Calculated properties

Compound & Space group & Case & Method & Remark & Volume [Å³/atom] & lab value \\
\hline
ZrNi2Cu3 & P6/mmm & - & LDA & - & 12.5 & - \\
KLiO & Cmce & - & HSE06 & - & 14.7 & - \\
MgYCuAs$_2$ & Cm & - & r2SCAN & - & 20.6 & - \\
TaReS$_3$Te & P3m1 & - & r²SCAN+D3(BJ) & - & 19.7 & - \\
In4Al2PSb5 & P3m1 & - & GAM & - & 33.8 & - \\
Mg5NbO6 & C2/m & - & r2SCAN & - & 9.8 & - \\
CuGa$_3$As$_2$Se$_2$ & P-4m2 & - & r²SCAN0 & - & 22.0 & - \\
WRh$_3$ & P6$_3$/mmc & - & BEEF-vdW & - & 14.5 & volume 14.00 Å³/atom (diffraction) \\
CdO (cadmium monoxide) & P6$_3$/mmc & - & r2SCAN & - & 15.3 & CdO (Fm-3m): volume 12.95 Å³/atom (diffraction) \\
Sc4IrZn3 & P4/mmm & - & PET-OMat-S (machine-learned potential) & - & 18.2 & - \\
NbPt$_2$ & Immm & ε$_{biax}$ = -1.6% in the (001) plane & PET-MAD-S 1.6 (machine-learned potential) & - & 15.6 & unstrained NbPt2 (Immm): volume 15.60 Å³/atom (diffraction) \\
Mo$_2$Ag$_2$Cu & I4mm & under an applied pressure of 12 GPa & EAM (force field) & doubtful: it relaxed to a cell whose proportions differ from the given one's by over 8% & 15.1 & - \\
NiAs-type magnesium selenide & P6$_3$/mmc & ε$_{biax}$ = +0.75% in the (0001) plane & r2SCAN & - & 20.7 & - \\
RbAlSi & P-6m2 & - & PBEsol & - & 29.7 & - \\
ordered In$_{0.8}$Ga$_{0.2}$As$_{0.8}$Sb$_{0.2}$ & R3m & - & HSE06 & - & 28.7 & - \\
Hg$_3$S$_2$Se & P6$_3$mc & - & PBEsol & - & 26.5 & - \\
W$_2$CrSe$_4$Te$_2$ & P3m1 & -3.6% uniaxial deformation along [0001] & r²SCAN+rVV10 & not the ground state; doubtful & 21.7 & - \\
RbAu$_3$Se$_2$ & P-3m1 & - & PBEsol+D3(BJ) & doubtful: it relaxed to a cell whose proportions differ from the given one's by over 8% & 25.2 & volume 28.17 Å³/atom (diffraction) \\
CsRbNa2Ti2O6 & Amm2 & - & MACE-MPA-0 (machine-learned potential) & - & 16.1 & - \\
Sc$_2$Y & I4/mmm & - & SCAN+rVV10 & - & 27.3 & - \\
Cs$_2$Mg$_2$CuAgSe$_4$ & C2/m & - & PET-OMat-S (machine-learned potential) & - & 30.6 & - \\
AgGaSe2 & R-3m & - & rMS-RPBEl & - & 20.5 & AgGaSe2 (I-42d): volume 24.26 Å³/atom (diffraction) \\
RbCd$_2$BO$_3$Cl$_2$ & R32 & - & HSE06 & - & 25.9 & - \\
Ta$_7$WN$_8$ & P-3m1 & - & PBEsol & - & 10.5 & - \\